Simulation summary

rhombohedral InSSi [R3̄m, no. 166]
functional: HSE06
theoretical band gap Eg: 1.93 eV

Sc2InC [P63/mmc]
functional: r2SCAN, from the optical spectrum
intraband plasma energy ħω_p: 4.08 eV

tetragonal GaLaZn₃ [I4mm, no. 107]
functional: r2SCAN
bulk resistivity at room temperature: 17.0 uOhm cm

natrite (disodium carbonate)
functional: r2SCAN
net spin moment: 0.00 μB/atom

rhombohedral HfO₆SnSrZr [R3, no. 146]
functional: r2SCAN+rVV10
ρ: 6.78 g/cm^3
E_coh: 6.70 eV atom⁻¹

triclinic CoMoO₆Sr₂ [P1̄, no. 2]
functional: r2SCAN+U
V/N: 12.4 A^3/atom

tetragonal CCa₃Cu₂N₄ [P4̄m2, no. 115]
functional: r2SCAN
ρ: 3.58 g/cm^3
decomposition energy ΔEd (compound minus competing phases): 89 meV/atom
E_coh: 4.80 eV atom⁻¹

PbSb2O6-type SrSb2O6 [P-31m]
functional: HSE06
V/N: 14.5 A^3/atom
measured: volume = 14.35 Å³/atom (294 K, diffraction)